formula, symmetry, functional, result, experimental value
IrPtB, P-3m1, r2SCAN+rVV10, formation energy from the elements -0.17 eV atom⁻¹, -
lithium zinc phosphide, P63mc, r²SCAN, average volume per atom 15.0 Å3/atom, LiZnP (F-43m): volume 16.08 Å³/atom (diffraction)
TaSeS, P63mc, r²SCAN, width of the hyperbolic energy window 0.51 eV; chroma 11; L* 56; CIE a* 2; yellowness (b*) -11; minimum ħω_p over polarizations 1.28 eV, -
K4ZrTe3Se, Pnma, "an independent-particle absorption spectrum (r2SCAN+rVV10, shifted to HSE06's gap)", birefringence (λ = 589 nm) 0.093; refractive index n (λ = 589 nm) 2.26; calculated blueshift of the optical absorption onset from the electronic band gap 0.04 eV, -
CaMgGeO4, Pnma, HSE06, formation energy from the elements -2.54 eV atom⁻¹, -
LiMgI, Cmcm, r2SCAN+rVV10, magnetization M 0.00 μ_B/atom, -
LiYS2, R-3m, HSE06, magnetization M 0.00 μ_B/atom, -
ZrTi2S6, C2/m, HSE06, calculated minimum vertical gap between the valence and conduction bands 1.31 eV, -
RbSnF3, R3m, r2SCAN+rVV10, calculated E_gap 3.84 eV, -
MoPTe, P63/mmc, HSE06, calculated minimum vertical gap between the valence and conduction bands 1.36 eV, -
SbAsP2, Cm, r2SCAN+rVV10, calculated E_gap 0.35 eV, -
MgAl2Ge2, P-3m1, r²SCAN, mass density 3.77 g/cm3; energy above the convex hull of competing phases -31 meV atom⁻¹; DOS(EF) 0.08 per eV per atom, -
rubidium niobate, R3m, r²SCAN, calculated minimum vertical gap between the valence and conduction bands 3.87 eV, -
InSb(P2O7)2, Pna21, r2SCAN+rVV10, average volume per atom 12.6 Å3/atom, -
BaPtSn2Bi, I4mm, LDA, formation energy from the elements -0.67 eV atom⁻¹, -
Zr2NbIn, P4/mmm, r²SCAN, mass density 7.59 g/cm3; cohesive energy (E_coh) 5.27 eV atom⁻¹; DOS(EF) 0.875 per eV per atom, -
CdSb2O6, P-31m, r2SCAN+rVV10, mass density 6.57 g/cm3; energy above the convex hull of competing phases 6 meV atom⁻¹; cohesive energy (E_coh) 4.27 eV atom⁻¹, -
rock-salt SrS, Fm-3m, the Bethe-Salpeter equation (on r2SCAN's bands), lowest singlet exciton binding energy from the Bethe–Salpeter equation 0.334 eV; energy offset ΔE of the lowest optically bright exciton from the lowest singlet state 26 meV; first bright exciton's total oscillator strength 4.08 per nm³; lowest bright exciton oscillator strength for optimally polarised light 4.1 per nm³; ΔEST 67.4 meV, -
Mg6SbPN2, I-42m, r²SCAN, average volume per atom 15.4 Å3/atom, -
WMnSb, F-43m, r²SCAN, average volume per atom 16.9 Å3/atom, -
CaIr3BeB, P-6m2, PBEsol with the coupling to phonons, electronic specific heat coefficient γ 7.51 mJ/(mol K²), -
Cs2HI3Cl2, C2/m, r²SCAN, average volume per atom 40.8 Å3/atom, -
LiCaCd, Imm2, PBEsol, magnetization M 0.00 μ_B/atom, -
HgNbO3, P-1, r2SCAN+D4, magnetization M 0.00 μ_B/atom, -